Computed values

| Formula | Space group | Case | expt. | Method | Remark | Result |
|---|---|---|---|---|---|---|
| bct In | - | (001)-oriented surface, 13.9 Å thick layer | In (tetragonal, I4/mmm): work function 4.12 eV | PBE+rVV10L | - | WF 4.01 eV |
| 2H-SiC | P63mc, hexagonal | (0001) biaxial strain, ε∥ = -0.75% | unstrained SiC (2H, P63mc): band gap 3.35 eV (indirect) | HSE06@PBE | - | calculated max. energy gap near EF 3.131 eV; calculated HOMO-LUMO gap 3.131 eV |
| Mo3Ag2 | C2/m | (100) surface, 6.8 Å film | - | rev-vdW-DF2 | - | N(E) within ~0.2 eV of EF 1.112 states/eV per atom |
| Bi2Sb2Se3Te3 | Pm, monoclinic | free-standing 2D crystal, 2-layer-thick film | - | r²SCAN+D3(BJ) | doubtful | electron affinity (EA) 4.27 eV |
| Ba2ZrSnO6 | Fm-3m, cubic | Sn-site Sb, 1 out of 4 | - | DFT-PBEsol | doubtful | total spin magnetic moment of the cell 0.407 μ_B; largest atomic spin magnetic moment 0.069 μ_B |
| ScHfRu2 | P4/mmm, tetragonal | (110)-oriented surface, 9.1 Å thick layer | - | DFT-PBEsol | - | WF 4.37 eV |
| Na2GeO3 | Cmc21, orthorhombic | - | volume 13.83 Å³/atom (diffraction) | DFT-PBE | - | volume per atom 14.4 A^3/atom |
| BaSrZrMnO6 | Pmmm | - | - | DFT-PBEsol | not the ground state; doubtful: it includes the strain energy of another functional's geometry | mixing energy relative to Sr2ZrMnO6 and Ba2ZrMnO6 in the P4/mmm structure 3.298 meV atom⁻¹ |
| ordered In0.5Al0.5Se | - | free-standing 2D crystal | - | DFT-PBEsol | doubtful | electron affinity (EA) 4.36 eV |
| lautite (CuAsS) | - | (100)-oriented surface, 5.6 Å thick layer | - | DFT (r2SCAN) | - | surface formation energy 0.46 J m⁻² |
| HgZnSeTe | P3m1, trigonal | (11-20)-oriented surface, 4.3 Å thick layer | - | DFT (r2SCAN) | - | mean nearest-neighbour (NN) spacing 2.478 Å; film thickness measured between the outermost atomic centers 2.620 Å; shortest nearest-neighbor distance 2.381 Å |
| ordered InAs0.75P0.25 | P-43m, cubic | - | - | GFN1-xTB (tight binding) | - | B0 56 GPa |
| TaWN2 | Imm2, orthorhombic | (100)-oriented surface, 8.7 Å thick layer | - | DFT (r2SCAN) | - | N(E) within ~0.2 eV of EF 0.317 states/eV per atom |
| FeCo5 | P-6m2, hexagonal | - | - | MACE-MPA-0 (machine-learned potential) | - | volume per atom 11.2 A^3/atom |
| TaN | P63/mmc, hexagonal | N-site C, 1 out of 18 | - | DFT-PBEsol | doubtful: it includes the strain energy of another functional's geometry | substitutional energy 1.13 eV |
| ordered Ge0.4Si0.6 | C2/m, monoclinic | - | - | DFT-PBEsol | - | formation energy 0.01 eV atom⁻¹ |
| alpha-GeTe | R3m, rhombohedral | (11-20)-oriented surface, 8.5 Å thick layer | - | DFT (r2SCAN) | - | valence band maximum below the vacuum level 4.87 eV |
| ZnSnO3 | R32, rhombohedral | - | - | DFT-PBE | - | electron band mass 0.17 mₑ |
| D03 Fe3Ga | Fm-3m | (110) surface, 4.0 Å film | - | DFT (r2SCAN) | doubtful: it includes the strain energy of another functional's geometry | surface formation energy 1.79 J m⁻² |
| TiIrSi2 | Pmc21, orthorhombic | (010)-oriented surface, 4.7 Å thick layer | - | DFT-PBE | - | WF 4.78 eV |
| Cs4Si2As3P | Cm, monoclinic | - | - | DFT-PBEsol | - | crystal density 4.099 g/cm3; mean nearest-neighbour (NN) spacing 2.814 Å; lattice parameter along the a axis 16.05 Å; lattice parameter b 6.349 Å; c lattice constant 7.511 Å; angle β between the conventional lattice vectors a and c 116.7 ° |
| YScAlN3 | Pmmm, orthorhombic | - | - | WC | doubtful | electron band mass 0.31 mₑ |
| SnSi5Ge6 | Pmm2, orthorhombic | neutral Si vacancy (site 3 of 3), 24 atoms/cell | - | DFT-PBE | doubtful | total spin magnetic moment of the cell 0.237 μ_B; largest atomic spin magnetic moment 0.025 μ_B |
| ordered Sn0.25Si0.75 | Pmn21, orthorhombic | (100)-oriented surface, 6.0-Å-thick slab passivated with hydrogen | - | DFT-PBEsol | - | excess energy per unit surface area vs. the bulk and free H2 molecules 0.207 J m⁻² |
| B1 HfN | - | (001)-oriented surface, 13.6 Å thick layer | HfN (Fm-3m): work function 3.7 eV | DFT-PBEsol | - | WF 2.33 eV |
| Cu3Ga | P63/mmc, hexagonal | (0001)-oriented surface, 4.3 Å thick layer | - | PW91 | - | WF 4.52 eV |
| AlZr | P-6m2, hexagonal | Zr-site W, 1 out of 18 | - | optB88-vdW | doubtful: it includes the strain energy of another functional's geometry | substitutional energy 0.70 eV |
| InGaAl2O6 | Cm | neutral Al vacancy (6-fold site), 30-atom cell, from the pure elements | - | DFT (LDA) | doubtful: it includes the strain energy of another functional's geometry | E_form 12.54 eV |
| Co6Cu | R-3m | (11-20) surface, 4.9 Å film | - | SevenNet-l3i5 (machine-learned potential) | - | surface formation energy 2.51 J m⁻² |
| CuPt-ordered In0.5Ga0.5Sb | - | - | - | DFT-PBEsol | - | formation energy -0.07 eV atom⁻¹ |
| GaS | - | S-site Se in a sheet, 1 out of 18 | - | DFT-PBE | - | lattice parameter along the a axis 3.655 Å; height difference Δz between the highest and lowest atoms 4.842 Å; mean distance between the dopant and its 3 nearest neighbours 2.479 Å; change in the in-plane area per atom 0.524 % |
| TiNbC2 | R-3m, rhombohedral | neutral C vacancy, 28 atoms/cell | - | DFT (r2SCAN) | - | N(E) within ~0.4 eV of EF 0.277 states/eV per atom |